crystal	symmetry	case	functional	remark	result	experiment
InGa2As3	Imm2	(010) surface, 6.1 Å film	LDA	-	average distance from each atom to its closest neighbor 2.464 Å; separation of the film's two opposite outermost atomic planes 4.709 Å; shortest interatomic contact 2.434 Å	-
lead difluoride	R-3m	S-for-F substitution, 1-in-16 doping, with -3% equibiaxial strain parallel to (111)	PBEsol	-	total magnetic moment per cell 1 μB; largest on-site spin moment 0.324 μB	-
TaSi3C4	P3m1	neutral Ta on the Si site (site 1 of 3), relative to the pure elements, supercell of 32 atoms	SevenNet-l3i5 (machine-learned potential)	-	defect formation energy 1.5 eV	-
CdMnCl4	P2/m	-	rev-vdW-DF2	doubtful	m_e* 1.47 m_0	-
ordered Zr0.5Ti0.5N(11-20)	R-3m	slab thickness = 9.4 Å	PET-OMAD-S (machine-learned potential)	-	γ_surf 2.8 J m-2	-
Al2NP	R3m	neutral missing P atom, 28 atoms per supercell	SCAN	-	computed widest DOS gap near the Fermi level E_F 0.380 eV; computed energy gap between occupied and unoccupied states 0.332 eV	-
stannic oxide(0001)	P3221	slab thickness = 8.4 Å	r2SCAN	-	average distance from each atom to its closest neighbor 1.948 Å; separation of the film's two opposite outermost atomic planes 6.068 Å; shortest interatomic contact 1.914 Å	-
vacancy-ordered double perovskite rubidium hexachlorotellurate	-	neutral Cl interstitial, 36 atoms per supercell	TPSS	-	computed widest DOS gap near the Fermi level E_F 1.723 eV; computed energy gap between occupied and unoccupied states 0.911 eV	undoped Rb2TeCl6 (Fm-3m): optical gap = 2.38 eV (300 K, diffuse reflectance)